Calculated properties

Cs₂MgCdBr₆ (space group P3̄m1); PET-MAD-S 1.6+D3(BJ) (machine-learned potential); ΔE_f: -1.89 eV per atom
B₃N₂As(100) surface (space group Imm2), film thickness 5.7 Å; PBE; E_surf: -0.76 J m-2
Y₂AsBr₃ (space group P4/mmm); PBE+rVV10L; mean density of states in a window of roughly ±0.4 eV centred on E_F: 0.241 states/eV per atom
InGa₅As₂P₄ (space group P1); GFN1-xTB (tight binding); volume per atom: 23.2 Å^3/atom
1T-PtSe₂ (space group P3̄m1); PBE+D3(BJ); volume per atom: 19.8 Å^3/atom; vs observed: volume = 20.18 Å³/atom (diffraction)
beta-Sn(100) surface, film thickness 8.9 Å; LDA; calculated band-gap energy: 0.00 eV; vs observed: bulk Sn (I41/amd): band gap = 0 eV (a metal, no gap)
orthorhombic InS(010) surface (space group Pnnm), film thickness 21.4 Å; HSE06; calculated band-gap energy: 0.00 eV; vs observed: bulk InS (orthorhombic, Pnnm): band gap = 1.9 eV
3C-SiC; HSE06@PBE; calculated maximum gap around the Fermi energy: 2.283 eV; calculated HOMO-LUMO energy gap ΔE_HL: 2.283 eV; vs observed: band gap = 2.4 eV (3C, zincblende, 298 K)
InGa₂PSb₂(100) surface (space group I4̄m2), film thickness 4.3 Å; PBEsol; E_vac − E_CBM: 4.22 eV
Ga₃Al₂As₄Sb (space group Imm2); PBE; a-axis length: 4.131 Å; b lattice parameter: 4.134 Å; unit-cell edge length c: 29.10 Å
CSi₃ (space group P4̄m2), neutral carbon on the silicon site (C(Si)) (next to 4 Si), 32 atoms/cell; GFN1-xTB (tight binding); mean density of states in a window of roughly ±0.4 eV centred on E_F: 0.073 states/eV per atom
PtCoO₂ delafossite(112̄0) surface, film thickness 8.4 Å; r2SCAN (remark: doubtful: it includes the strain energy of another functional's geometry); E_surf: 2.03 J m-2
B₂AlAsSb₂ (space group P3m1), neutral antimony on the arsenic site (Sb(As)), supercell size: 24 atoms, reference: pure elements; PBEsol; energy of formation: 1.37 eV
Ni2AlSb (space group Pmm2); PET-OMat-S (machine-learned potential); volume per atom: 14.9 Å^3/atom
Nb₂O₅ (space group Pmmn); PBEsol; a-axis length: 3.821 Å; b lattice parameter: 12.89 Å; unit-cell edge length c: 3.951 Å; calculated density: 4.535 g/cm3; mean nearest-neighbour (NN) spacing: 1.861 Å; minimum atomic pair distance r_min: 1.788 Å; vs observed: Nb2O5 (phase not stated): density = 4.6 g/cm³ (given as specific gravity)
As₂Se₃ (space group P2₁/c); r2SCAN; hole effective mass (harmonic mean over directions): 0.479 mₑ
Ta₅NbN₆ (space group Pm), neutral niobium on the tantalum site (Nb(Ta)) (site 3 of 5), 24 atoms/cell; r2SCAN (remark: doubtful); mean density of states in a window of roughly ±0.4 eV centred on E_F: 0.105 states/eV per atom
GaBNP(112̄0) surface (space group R3m), film thickness 9.6 Å; PBE+D4 (remark: doubtful: it includes the strain energy of another functional's geometry); E_surf: 1.63 J m-2
ScAlN₂ (space group C2/m), neutral missing nitrogen atom (v(N)), in-plane biaxial strain of +1%, (112̄0) orientation (pseudocubic {110}), 36-atom simulation cell; LDA (remark: doubtful); calculated maximum gap around the Fermi energy: 0.260 eV
PdRuSi (space group P6̄2m); MACE-MPA-0 (machine-learned potential); ΔE_f: -0.46 eV per atom
rock-salt ScN (space group Fm-3m); r2SCAN+D3(BJ); polycrystalline longitudinal elastic wave velocity v_l: 10.16 km/s; aggregate shear-wave velocity V_S: 6.314 km/s; θ_D from elastic constants: 925.0 K; vs observed: Debye temperature = 721 K
LaSi2NbO8 (space group I-4m2), (100) surface, 6.9 Å film; PBE; E_vac − E_CBM: 4.51 eV
WMoSe₄ (space group Pmma), 2D sheet, 2 ML; PBE+D3(BJ); calculated band-gap energy: 1.11 eV; vs observed: Mo0.5W0.5Se2 (monolayer, P63/mmc): optical gap = 1.65 eV (monolayer, 12 K, photoluminescence)
Si₄GeC₃ (space group P4̄3m); r2SCAN (remark: doubtful); mean density of states in a window of roughly ±0.4 eV centred on E_F: 0.085 states/eV per atom